First-principles data

* MnCo4Pt (P2/m, monoclinic): MACE-MPA-0 (machine-learned potential) V/N 12 Å^3/atom
* K2LaNb5O15 (P4/mbm), -2.4% biaxial strain in the (001) plane: CHGNet 0.3.0+D3(BJ) (machine-learned potential) V/N 13 Å^3/atom
* HfTaC2 (R-3m), -2% biaxial strain in the (10-10) plane: DFT-r2SCAN V/N 11 Å^3/atom
* La2Zn5Al3 (P-4m2, tetragonal), at 3 GPa: HISS+SOC V/N 19 Å^3/atom
* delta-Ni2Al3: TM V/N 13 Å^3/atom
* Mo3Sb7 (Im-3m, cubic), uniaxial strain ∥ [001]: -1%: PET-OMat-S (machine-learned potential) V/N 22 Å^3/atom
* Nb3NiO8 (Cm): DFT-r2SCAN V/N 13 Å^3/atom
* Nb2Ag (P4/nmm, tetragonal): DFT-PBEsol V/N 17 Å^3/atom
* Na2TeF6 (P312, trigonal): DFT (LDA) V/N 14 Å^3/atom
* Nb2WVO8 (Cmmm, orthorhombic): DFT-PBEsol (remark: not the ground state; doubtful) V/N 11 Å^3/atom
* Al5B2P2As5 (R3m, rhombohedral): DFT-r2SCAN V/N 20 Å^3/atom
* Lu3ScGe4 (Cm): r2SCAN+rVV10 V/N 20 Å^3/atom
* ordered Ba3Si0.5Ge0.5O (I-42m, tetragonal), uniaxial strain ∥ [110]: -3%: DFT-PBEsol V/N 29 Å^3/atom
* TaWAl6 (C2/m): MACE-MPA-0 (machine-learned potential) V/N 15 Å^3/atom
* CoCl2 (P-3m1, trigonal): rev-vdW-DF2 V/N 20 Å^3/atom; vs experiment: CoCl2 (R-3m): volume = 21.09 Å³/atom (diffraction)
* CuHg2InSe4 (Cm): DFT-PBEsol V/N 26 Å^3/atom